{"compound": "A7 elemental antimony (0001)", "system": "film 7.4 angstroms in thickness", "method": "DFT (LDA)", "surface energy [J/m2]": 0.32}
{"compound": "K2PdCl4", "space_group": "P4/mmm", "system": "Sb substituting for Pd, 1 in 4", "lab value": "undoped K2PdCl4 (P4/mmm): optical gap = 1.83 eV (single crystal, 8 K, optical absorption)", "method": "DFT-PBEsol", "theoretical widest gap near the Fermi level [eV]": 1.671, "theoretical gap between filled and empty levels [eV]": 0.423}